HISS predicts that germanium phosphide [R-3m] (remark: doubtful) has a calculated band gap of 0.57 eV. Measurements on GeP (C2/m) find a band gap of 0.9 eV. HSE12 gives a (100) slab of Fe-Ga compound Fe5Ga [Cmmm] (5.9 Å thick) a calculated band gap of 0.00 eV. SOGGA gives LaBrI2(001) surface [P2_1/m] (7.5 Å thick) a calculated band gap of 2.61 eV. HSE12 predicts that a (110)-oriented slab of Ca-Pd-Au compound Ca2PdAu (approximately 10 Å thick) has a calculated band gap of 0.00 eV. HSE06 gives a (100) slab of indium gallium phosphide In5GaP6 [C2] (18.5 Å thick) a calculated band gap of 1.75 eV. HSE06 gives strontium zirconium selenide(010) surface [Pnma] (7.9 Å thick) a calculated band gap of 2.16 eV. MS1 predicts that the (110) surface of Ti2ZnAl [P4/mmm] (5.9 Å film) has a calculated band gap of 0.00 eV. PBEsol+DMFT gives mu-phase Ni6Ta7(10-11) surface (4.2 Å thick) a calculated band gap of 0.00 eV.